Simulation summary

Compound; Symmetry; System; Method; Remark; Result; lab value
Hg₂MgSTe₂; Imm2, orthorhombic; (100) surface plane, 6.7 Å film; HSE06 hybrid DFT; -; computed smallest direct gap 1.394 eV; -
MgCdSe2; R3m; -; r²SCAN+rVV10; doubtful: it includes the strain energy of another functional's geometry; formation energy -1.08 eV per atom; -
Ga₂NP; P3m1, trigonal; -; DFT-LDA; -; density of states within about 0.4 eV of the Fermi level 0.073 states/eV per atom; -
H2CdO2; P-3m1; sheet, 2 layers; rev-vdW-DF2; -; ionization energy 4.54 eV; -
zinc blende indium arsenide; F4̄3m, cubic; -; r2SCAN meta-GGA; -; bulk modulus 56 GPa; bulk modulus 57.9 GPa (zincblende)
ordered Sc₀.₂₅Al₀.₇₅N; Cm, monoclinic; (010) surface plane, 4.8 Å film; DFT (PBE); -; computed smallest direct gap 1.966 eV; -
Pb2Si4C3Ge3; Cm; -; PET-OMat-S (machine-learned potential); -; volume 19.3 Å³ per atom; -
tungsten dioxide; -; P atom occupying an O lattice site in a sheet, 7.14% P; DFT (PBE); doubtful; work function 6.78 eV; -
CdZn3O4; P3m1; neutral Cd-on-Zn antisite (site 2 of 3), 32-atom cell, from the pure elements; MACE-MPA-0+D3(BJ) (machine-learned potential); -; formation energy 0.98 eV; -
rutile germanium dioxide; -; (100) surface plane, 15.6 Å film; DFT (PBE); -; electron affinity 6.59 eV; -
CoNiSi₄; P4/mmm, tetragonal; -; rVV10; doubtful: it includes the strain energy of another functional's geometry; formation energy -0.31 eV per atom; -
Al₅PAs₃Sb; R3m, rhombohedral; (112̄0) surface plane, 8.1 Å film; DFT-LDA; -; electron affinity 4.25 eV; -
tetragonal molybdenum digermanide; -; (101) surface plane, 9.3 Å film; r2SCAN meta-GGA; doubtful: it includes the strain energy of another functional's geometry; surface energy 1.66 J/m²; -
GaAl5P6; P3m1; neutral Al-on-P antisite (site 5 of 6), 36-atom cell; DFT (PBEsol); -; "mean outward shift of the defect site's first shell of neighbours 0.124 Å; largest shift of a host atom 0.241 Å"; -
InGaNAs; P3m1, trigonal; (112̄0) surface plane, 7.4 Å film; RPBE; -; ionization energy 4.60 eV; -
SnPbGe₂; P3m1, trigonal; (112̄0) surface plane, 6.7 Å film; PBE+D3; -; density of states within about 0.2 eV of the Fermi level 0.434 states/eV per atom; -
In3Al2GaN6; Cm; -; HSE06 hybrid DFT; -; "computed widest gap near the Fermi level 1.757 eV; computed gap between filled and empty levels 1.757 eV"; -
Co₂PtPdSi₂; P4̄m2, tetragonal; -; rSCAN; -; density of states within about 0.4 eV of the Fermi level 0.459 states/eV per atom; -
CaNiH₃; R3̄m, rhombohedral; Mg atom occupying a Ca lattice site, 1 in 7; DFT (PBEsol); -; "lattice constant a 4.886 Å; lattice constant c 5.993 Å; mean distance from the doped site to its 12 nearest neighbours 2.446 Å; change in volume per atom -2.023 %"; -
InGaSeTe; P3m1, trigonal; -; DFT-LDA; -; "elastic constant C33 31.94 GPa; elastic constant C44 10.74 GPa"; -
alpha-tellurium monoiodide; -; -; MACE-MPA-0+D3(BJ) (machine-learned potential); -; volume 37.9 Å³ per atom; volume 38.50 Å³/atom (diffraction)
ordered Hf₀.₅Zr₀.₅C; R3̄m, rhombohedral; Cl atom occupying a C lattice site, 1 in 14; revPBE; doubtful: it includes the strain energy of another functional's geometry; substitution energy 0.55 eV; -
HfTiO4; P2/c; (001) surface, 5.1 Å film; HSE06 hybrid DFT; -; computed smallest direct gap 4.523 eV; -
Sn₂SiGeO₈; Immm, orthorhombic; -; DFT (PBEsol); -; "hole mass (harmonic mean over directions) 1.335 m_e; shear modulus (Hill average) 115.0 GPa; Young's modulus (Hill average) 294.7 GPa; highest zone-centre vibration of the computed cell 800.4 cm⁻¹; energy of mixing from SnGeO4 and SnSiO4 in the Cmmm structure 2.635 meV/atom"; -
Rb₄TiSe₄; P4̄3m, cubic; neutral Rb vacancy, 36-atom cell; DFT (PBEsol); -; "mean outward shift of the defect site's first shell of neighbours -0.006 Å; largest shift of a host atom 0.342 Å"; -
Sn₃SSe₂; P3̄m1, trigonal; (101̄0) surface plane, 7.2 Å film; LAK; -; computed smallest direct gap 1.087 eV; -
15R-zinc sulfide; -; (112̄0) surface plane, 7.7 Å film; DFT (PBE); -; electron affinity 3.62 eV; ZnS (cubic, F-43m): electron affinity 3.9 eV (298 K)
wurtzite ZnSe; P63mc; Fe substituting for Zn, under +2% of biaxial strain in the (0001) plane, 12.5% Fe; HSE06 hybrid DFT; -; "computed gap between filled and empty levels 2.097 eV; net spin moment of the cell 4 μB; largest spin moment on one atom 3.566 μB"; -
dihafnium sulfide; P6₃/mmc, hexagonal; neutral S vacancy, 24-atom cell, Hf-rich; PW91; doubtful: it includes the strain energy of another functional's geometry; formation energy 0.82 eV; -
Ti₂Cd; I4/mmm, tetragonal; neutral Cd vacancy, 27-atom cell, Ti-rich; DFT (PBE); -; formation energy 1.24 eV; -
ZrHfS₂Se₂; P3̄m1, trigonal; neutral S on the Se site, 24-atom cell, from the pure elements; DFT (PBEsol); doubtful: it includes the strain energy of another functional's geometry; formation energy -0.51 eV; -
ordered AlAs₀.₅Sb₀.₅; P3m1, trigonal; (112̄0) surface plane, 12.5 Å film; r2SCAN meta-GGA; -; surface energy 0.58 J/m²; -